First-principles data

When a Si atom occupying a Sb lattice site (Si_{Sb}) (next to 1 Al and 3 Ga) in orthorhombic Ga5AlSb6 (gallium aluminum antimonide) (C222) (x_Si = 8.33%) is calculated with DFT (PBEsol), the a is 6.086 Å, the b-axis lattice constant is 18.22 Å, the c lattice constant is 6.055 Å, the ⟨d⟩ from the doped site to its 4 NNs is 2.425 Å and the change in cell volume per atom is -2.436 %.
When rhombohedral MgGeN2 (R-3m) is calculated with DFT (PBEsol), the a is 2.965 Å and the c lattice constant is 14.93 Å.
We ran DFT (r2SCAN) on anti-Ruddlesden-Popper Ca4Sb2O and found that its a is 4.697 Å and its c lattice constant is 16.31 Å. Experiment gives Ca4Sb2O (I4/mmm) a = 4.677 Å.
When Ga3Al2P3As2 (Cm) is calculated with DFT (PBE), the a is 13.12 Å, the b-axis lattice constant is 3.959 Å, the c lattice constant is 9.697 Å and the β (conventional cell) is 119.5 °.
We ran PBE+D3(BJ) on a Cl atom occupying a Se lattice site (Cl_{Se}) in trigonal ZrSeTe (P-3m1) (1-in-8 replacement) and found that its a is 3.802 Å, its c lattice constant is 12.66 Å, its ⟨d⟩ from the doped site to its 3 NNs is 2.688 Å and its change in cell volume per atom is -0.300 %.
When trigonal Sc5InN6 (scandium indium nitride) (P-3m1) is calculated with DFT (r2SCAN), the a is 3.214 Å and the c lattice constant is 15.65 Å.
When Ta3NbAs3P (C2) is calculated with DFT (PBE), the a is 4.861 Å, the b-axis lattice constant is 11.66 Å and the c lattice constant is 4.857 Å.
When a Br atom occupying a Te lattice site (Br_{Te}) (site 1 of 2) in triclinic GaInSeTe (P1) (1-in-8 replacement) is calculated with PBE+D3(BJ), the a is 4.012 Å, the b-axis lattice constant is 7.108 Å, the c lattice constant is 8.879 Å, the ⟨d⟩ from the doped site to its 3 NNs is 2.793 Å and the change in cell volume per atom is -0.174 %.
We ran DFT (PBEsol) on S substituting for N (site 4 of 4) in ScInGa2N4 (Pm) (1 in 16) and found that its a is 5.394 Å, its b-axis lattice constant is 3.389 Å, its c lattice constant is 5.929 Å, its ⟨d⟩ from the doped site to its 4 NNs is 2.436 Å and its change in cell volume per atom is 4.201 %.
We ran DFT (PBEsol) on a Pt atom occupying a Pd lattice site (Pt_{Pd}) in rhombohedral intermetallic PdAu (R-3m) (in-plane biaxial strain of +1%, (0001) orientation (pseudocubic {111}), 1-in-16 substitution) and found that its a is 2.846 Å, its c lattice constant is 13.59 Å, its ⟨d⟩ from the doped site to its 12 NNs is 2.821 Å and its change in cell volume per atom is 0.045 %.
We ran DFT (PBEsol) on tetragonal ZrTiO4 (zirconium titanium oxide) (I-4m2) and found that its a is 3.887 Å, its c lattice constant is 10.15 Å, its density is 4.400 g/cm^3, its ⟨dNN⟩ is 1.980 Å and its shortest nearest-neighbor distance is 1.966 Å. Measurements on ZrTiO4 (orthorhombic, Pbcn) find a density of 5.15 g/cm³ (theoretical density from unit cell).
When hexagonal ZrMoSe4 (zirconium molybdenum selenide) (P-6m2) is calculated with r2SCAN+rVV10, the a is 3.499 Å and the c lattice constant is 13.01 Å.
We ran DFT (PBE) on monoclinic ZrO2 and found that its a is 5.192 Å, its b-axis lattice constant is 5.245 Å, its c lattice constant is 5.380 Å and its β (conventional cell) is 99.66 °. In the lab, ZrO2 (P21/c) shows a = 5.148, b = 5.203, c = 5.316 Å (on the paper's own axes).
When Zr substituting for Ca in CaGaN (P4/nmm) (1 in 8) is calculated with DFT (PBE), the a is 3.565 Å, the c lattice constant is 7.429 Å, the ⟨d⟩ from the doped site to its 5 NNs is 2.272 Å and the change in cell volume per atom is -3.013 %.
When a Ga atom occupying a Ge lattice site (Ga_{Ge}) in rhombohedral Sn2GeSi (R-3m) (x_Ga = 25%) is calculated with DFT (PBEsol), the a is 4.230 Å, the c lattice constant is 42.77 Å, the ⟨d⟩ from the doped site to its 4 NNs is 2.616 Å and the change in cell volume per atom is -0.433 %.
We ran DFT (PBEsol) on orthorhombic WMoO6 (tungsten molybdenum oxide) (Cmm2) and found that its a is 10.72 Å, its b-axis lattice constant is 10.74 Å, its c lattice constant is 3.882 Å, its density is 5.587 g/cm^3 and its average distance between W and its 6 nearest neighbours is 1.930 Å.
We ran DFT-LDA on orthorhombic GeSiO4 (Pmn2_1) and found that its a is 2.766 Å, its b-axis lattice constant is 8.574 Å, its c lattice constant is 4.262 Å, its density is 5.412 g/cm^3, its ⟨dNN⟩ is 1.800 Å and its shortest nearest-neighbor distance is 1.779 Å.
We ran DFT (PBE) on a W atom occupying a Mo lattice site (W_{Mo}) (site 2 of 2) in trigonal VMoN2 (vanadium molybdenum nitride) (P-3m1) (1-in-8 replacement) and found that its a is 5.621 Å, its c lattice constant is 5.508 Å, its ⟨d⟩ from the doped site to its 6 NNs is 2.103 Å and its change in cell volume per atom is 0.097 %.
We ran DFT (PBEsol) on trigonal Al2GaPAs2 (P3m1) and found that its a is 3.963 Å, its c lattice constant is 9.700 Å, its density is 3.832 g/cm^3, its ⟨dNN⟩ is 2.411 Å and its shortest nearest-neighbor distance is 2.375 Å.
We ran DFT (PBEsol) on orthorhombic In2GaN3 (indium gallium nitride) (Imm2) and found that its a is 3.395 Å, its b-axis lattice constant is 10.24 Å and its c lattice constant is 4.838 Å.
When In2Al3SbAs4 (P1) is calculated with DFT (PBE), the a is 4.233 Å, the b-axis lattice constant is 5.967 Å and the c lattice constant is 11.26 Å.
When triclinic LaB2O4Cl (P-1) is calculated with DFT (r2SCAN), the a is 4.240 Å, the b-axis lattice constant is 6.624 Å, the c lattice constant is 8.179 Å, the density is 3.988 g/cm^3, the ⟨dNN⟩ is 1.670 Å and the mean shortest distance from Cl to any other atom is 2.854 Å. Experiment gives LaB2O4Cl (P-1) a = 4.235, b = 6.622, c = 8.193 Å (diffraction, on the paper's own axes).
When Ge substituting for Ga (site 5 of 6) in Ga6P5As (Pm) (8.33% Ge) is calculated with DFT (PBEsol), the a is 6.739 Å, the b-axis lattice constant is 3.876 Å, the c lattice constant is 9.471 Å, the ⟨d⟩ from the doped site to its 4 NNs is 2.394 Å and the change in cell volume per atom is 0.562 %.
We ran DFT (PBE) on an As atom occupying a Te lattice site (As_{Te}) in cubic Ca3CTe (Pm-3m) (x_As = 12.5%) and found that its a is 5.004 Å, its ⟨d⟩ from the doped site to its 12 NNs is 3.455 Å and its change in cell volume per atom is -1.158 %.
We ran DFT (PBE) on cubic ZrBaO3 (Pm-3m) and found that its a is 4.229 Å. Experiment gives it a = 4.19 Å.
When rhombohedral NiSnAs2 (nickel tin arsenide) (R3m) is calculated with DFT (PBE), the a is 3.984 Å, the c lattice constant is 20.47 Å, the density is 5.793 g/cm^3, the ⟨dNN⟩ is 2.411 Å and the shortest nearest-neighbor distance is 2.317 Å.
We ran DFT (PBEsol) on monoclinic Ag3In4Sb (silver indium antimonide) (Pm) and found that its a is 5.647 Å, its b-axis lattice constant is 4.449 Å, its c lattice constant is 7.303 Å and its β (conventional cell) is 91.81 °.
When a P atom occupying an O lattice site (P_{O}) in trigonal Mg3O2Se (P-3m1) (1-in-8 replacement) is calculated with DFT (PBE), the a is 3.380 Å, the c lattice constant is 8.522 Å, the ⟨d⟩ from the doped site to its 6 NNs is 2.432 Å and the change in cell volume per atom is 7.651 %.
When a nanosheet of InGaSe2 (indium gallium selenide) is calculated with DFT (r2SCAN), the a is 3.893 Å, the b-axis lattice constant is 10.55 Å and the thickness d from the bottommost to the topmost atom is 3.264 Å.
When NiAl2O4 (Fd-3m) is calculated with DFT (PBEsol), the a is 8.070 Å. As measured, it has a = 8.045 Å (spinel).
We ran DFT (PBEsol) on a Sn atom occupying an In lattice site (Sn_{In}) in monoclinic Y2ScInN4 (yttrium scandium indium nitride) (C2/m) (1-in-4 replacement) and found that its a is 10.92 Å, its b-axis lattice constant is 3.334 Å, its c lattice constant is 5.796 Å, its ⟨d⟩ from the doped site to its 6 NNs is 2.293 Å and its change in cell volume per atom is -0.518 %.
When orthorhombic SnGeSSe (Pmc2_1) is calculated with rev-vdW-DF2, the a is 3.917 Å, the b-axis lattice constant is 4.492 Å, the c lattice constant is 11.03 Å, the density is 5.176 g/cm^3, the ⟨dNN⟩ is 2.572 Å and the average interlayer distance d is 5.513 Å.